Calculated properties

Compound & Symmetry & Case & experimental value & Functional & Remark & Result \\
\hline
FeBi₂ScO₆ & R3 & (0001) plane strained biaxially by -2.4% & - & PET-OMat-S (machine-learned potential) & - & strain energy per atom 13.86 meV per atom; direction-averaged in-plane stress σip (positive for tension) -7.075 GPa \\
AgCuAl & P3m1 & +2.4% uniaxial strain along [0001] & - & DFT (PBEsol) & - & DOS near EF (about ±0.2 eV) 0.306 states/eV per atom; average electron speed at the Fermi level 9.344 10⁵ m/s; uniaxial tensile stress (negative in compression) 3.735 GPa \\
TiTlCsBr₆ & P3m1 & - & - & r2SCAN meta-GGA & - & conduction-band effective mass 2.05 mₑ \\
TlI-type AgCl & Cmcm & - & AgCl (Fm-3m): formation enthalpy = -126.8 kJ/mol (298 K) & DFT (PBEsol) & doubtful: it relaxed to a cell whose proportions differ from the given one's by over 8% & heat of formation -0.61 eV/atom \\
MoWV₂S₈ & Pmm2 & (010) plane strained biaxially by -3% & - & PBE+D3(BJ) & - & strain energy per atom 26.14 meV per atom; direction-averaged in-plane stress σip (positive for tension) -8.728 GPa \\
H₂CdO₂ & P3̄m1 & (0001) plane strained biaxially by -2.4% & unstrained H2CdO2 (Cm): volume = 9.85 Å³/atom (diffraction) & PBE+D3(BJ) & - & volume 9.7 Å3/atom \\
α-iron sesquioxide & R3̄c & - & a = 5.034, c = 13.744 Å (powder XRD), density = 5.25 g/cm³ (hexagonal, 298 K) & r2SCAN meta-GGA & - & a 5.041 Å; lattice parameter c 13.73 Å; D_calc 5.266 g/cm³; average nearest-neighbor distance 1.920 Å; smallest first-neighbour distance of oxygen 1.920 Å; maximum first-shell bond length around oxygen 1.920 Å \\
ZnMnSe₂ & P3̄m1 & - & - & optB88-vdW & - & magnetic moment per atom 1.24 μB per atom \\
bcc tantalum metal & - & (001) plane strained biaxially by +1.5% & - & DFT (PBEsol) & - & DOS near EF (about ±0.2 eV) 1.336 states/eV per atom; average electron speed at the Fermi level 5.966 10⁵ m/s; strain energy per atom 5.555 meV per atom; direction-averaged in-plane stress σip (positive for tension) 3.517 GPa \\
VSr₂AlO₆ & P4/mmm & - & - & PET-MAD-S 1.6 (machine-learned potential) & - & lowest q = 0 optical phonon frequency ν_opt (minus sign if imaginary) -275.6 cm-1 \\
α-trisilicon tetranitride & - & +3% biaxial strain in (112̄0), no Poisson relaxation & - & DFT (PBEsol) & - & directionally averaged hole effective mass (harmonic mean) 1.484 mₑ; strain energy per atom 30.85 meV per atom; direction-averaged in-plane stress σip (positive for tension) 14.91 GPa \\
ZrTaN2 & P-6m2 & - & - & revPBE & - & DOS near EF (about ±0.2 eV) 0.465 states/eV per atom; average electron speed at the Fermi level 6.075 10⁵ m/s \\
MnCaTe₂ & C2/m & - & - & HSE03 & - & theoretical band-gap energy 1.88 eV \\
SiGeO₄ & P2₁/c & - & - & DFT (PBEsol) & - & theoretical smallest valence-to-conduction band gap at the same k-point 2.888 eV \\
Cd2V2O7 & C2/m & - & - & PBE+U & - & maximum local spin moment 0.000 μ_B \\
TiKPBr & R3m & - & - & DFT-LDA & - & DOS near EF (about ±0.2 eV) 0.597 states/eV per atom; average electron speed at the Fermi level 0.968 10⁵ m/s; spin polarisation near the Fermi level 70.02 %; maximum local spin moment 0.651 μ_B \\